Computed values

2H delafossite GaCuO$_2$, +1.6% biaxial strain in the (0001) plane, other dimensions held
functional: AM05
remark: without LO-TO splitting
top zone-centre optical mode: 718 cm^-1
measured: unstrained GaCuO2 (rhombohedral delafossite, R-3m): highest zone-centre phonon = 729 cm⁻¹ (Raman spectroscopy)

TaP (I4$_1$md, tetragonal)
functional: DFT-PBE
remark: without LO-TO splitting
top zone-centre optical mode: 404 cm^-1
measured: highest zone-centre phonon = 411 cm⁻¹ (single crystal, Raman at room temperature)

Ti$_2$CoMnO$_6$ (R3, rhombohedral)
functional: rigid-ion Morse (force field)
remark: not the ground state; without LO-TO splitting
top zone-centre optical mode: 786 cm^-1

1T-TiSe$_2$, at 3 GPa
functional: r²SCAN+D3(BJ)
remark: without LO-TO splitting
top zone-centre optical mode: 328 cm^-1

In$_3$P$_2$As (P3m1, trigonal)
functional: GFN1-xTB (tight binding)
remark: without LO-TO splitting
top zone-centre optical mode: 337 cm^-1

Na3As-type Rb$_3$As, +2% biaxial strain in the (0001) plane, other dimensions held
functional: DFT-PBE
remark: without LO-TO splitting
top zone-centre optical mode: 96 cm^-1

β-Si$_3$N$_4$ (P6$_3$/m, hexagonal), -2.4% biaxial strain in the (0001) plane, other dimensions held
functional: DFT-r2SCAN
remark: without LO-TO splitting
top zone-centre optical mode: 1124 cm^-1
measured: unstrained Si3N4 (P63/m): highest zone-centre phonon = 1047 cm⁻¹ (Raman)

TiSe (P6$_3$/mmc, hexagonal), +1.2% biaxial strain in the (0001) plane
functional: DFT-PBEsol
remark: without LO-TO splitting
top zone-centre optical mode: 265 cm^-1

NiAl2 (P-3m1), -0.8% uniaxial strain along [0001]
functional: PET-MAD-S 1.6 (machine-learned potential)
remark: without LO-TO splitting
top zone-centre optical mode: 387 cm^-1

cristobalite-type BPO$_4$, +2.25% biaxial strain in the (001) plane, other dimensions held
functional: DFT-r2SCAN
remark: without LO-TO splitting
top zone-centre optical mode: 1135 cm^-1

BiNaS$_2$ (R$\bar{3}$m, rhombohedral), at 4.5 GPa
functional: DFT-PBEsol
remark: without LO-TO splitting
top zone-centre optical mode: 271 cm^-1

PdNi2 (P-3m1)
functional: DFT-r2SCAN
remark: without LO-TO splitting
top zone-centre optical mode: 270 cm^-1

CsCl-type RuSi (Pm-3m), -3% uniaxial strain along [110], other dimensions held
functional: DFT-PBE
remark: without LO-TO splitting
top zone-centre optical mode: 283 cm^-1

Zn2HfSnO6 (R3)
functional: DFT-PBE
remark: without LO-TO splitting
top zone-centre optical mode: 691 cm^-1

ScAl3C3 (P63/mmc)
functional: CHGNet 0.3.0 (machine-learned potential)
remark: without LO-TO splitting
top zone-centre optical mode: 705 cm^-1

ordered In$_{0.5}$Ga$_{0.5}$Se (R3m, rhombohedral)
functional: PET-MAD-S 1.6+D3(BJ) (machine-learned potential)
remark: without LO-TO splitting
top zone-centre optical mode: 269 cm^-1